{"formula": "rhombohedral ordered AlAs0.2Sb0.8", "sg": "No. 160", "case": "biaxially strained by -0.8% in the (0001) plane", "xc": "PBEsol", "volume [Å³/atom]": 27.7}
{"formula": "orthorhombic Rh2TiSi", "sg": "No. 69", "xc": "HISS", "volume [Å³/atom]": 13.3}
{"formula": "CuPt-ordered Ga0.5Al0.5As", "case": "under an applied pressure of 0.5 GPa", "xc": "LDA", "volume [Å³/atom]": 22.1}
{"formula": "Zr2CrN", "sg": "R-3m", "xc": "HSE06", "volume [Å³/atom]": 17.0}
{"formula": "monoclinic Ag3CdPt6", "sg": "No. 6", "xc": "PET-MAD-S 1.6 (machine-learned potential)", "volume [Å³/atom]": 16.1}
{"formula": "Na2MgZrS4", "sg": "P2/m", "xc": "MS0", "volume [Å³/atom]": 20.0}
{"formula": "trigonal BiIn4", "sg": "No. 164", "xc": "r2SCAN+SOC", "volume [Å³/atom]": 28.1}
{"formula": "monoclinic AlPt2Lu2", "sg": "No. 12", "xc": "r2SCAN+SOC", "volume [Å³/atom]": 19.7}
{"formula": "full-Heusler Ga2RhLi", "xc": "PBEsol", "volume [Å³/atom]": 13.4, "observed": "volume = 13.55 Å³/atom (diffraction)"}
{"formula": "MgGe2", "sg": "R-3m", "xc": "LDA", "volume [Å³/atom]": 20.0}
{"formula": "tetragonal NiTi3", "sg": "No. 123", "xc": "HSE06", "volume [Å³/atom]": 15.1}
{"formula": "tetragonal GaPt2Sc", "sg": "No. 123", "xc": "rev-vdW-DF2", "volume [Å³/atom]": 16.4}
{"formula": "Y2In3Ga3N8", "sg": "P3m1", "xc": "PET-MAD-S 1.6 (machine-learned potential)", "volume [Å³/atom]": 14.6}
{"formula": "orthorhombic Al3Pd5", "sg": "No. 65", "xc": "r2SCAN", "volume [Å³/atom]": 14.3}
{"formula": "AgMgBi", "sg": "C2/m", "xc": "r2SCAN+SOC", "volume [Å³/atom]": 24.9}
{"formula": "monoclinic NiV", "sg": "No. 10", "xc": "r2SCAN", "volume [Å³/atom]": 11.6}
{"formula": "trigonal PtHfSe3Te", "sg": "No. 156", "case": "biaxially strained by -0.75% in the (0001) plane", "xc": "r2SCAN+D3(BJ)", "volume [Å³/atom]": 24.8}
{"formula": "LiSc2In", "sg": "Cmcm", "xc": "HSE06", "volume [Å³/atom]": 21.6}
{"formula": "monoclinic ZrScP2", "sg": "No. 12", "xc": "HSE06", "volume [Å³/atom]": 18.3}
{"formula": "hexagonal NiCo2Mo3", "sg": "No. 187", "xc": "r2SCAN", "volume [Å³/atom]": 13.1}
{"formula": "orthorhombic Al4InSbAs4", "sg": "No. 44", "case": "under an applied pressure of 6 GPa", "xc": "r2SCAN+D4", "volume [Å³/atom]": 23.0}
{"formula": "Zr4AuGe", "sg": "I422", "xc": "PET-OMAD-S (machine-learned potential)", "volume [Å³/atom]": 20.0}
{"formula": "rhombohedral BiVSr3O8", "sg": "No. 160", "xc": "SevenNet-0 (machine-learned potential)", "volume [Å³/atom]": 16.3}
{"formula": "rhombohedral GaHf2C", "sg": "No. 160", "xc": "HSE06", "volume [Å³/atom]": 16.4}